Computed values

Crystal & Symmetry & System & Method & Result & measured \\
\hline
monoclinic PbCl2 (lead chloride) & P21/m & +1.5% biaxial strain in the (100) plane & LAK & volume per atom 31 Å3/atom & unstrained PbCl2 (Pnma): volume 25.91 Å³/atom (diffraction) \\
cubic ordered Ta0.5Nb0.5 & Fd-3m & - & r2SCAN & bulk modulus 189 GPa & - \\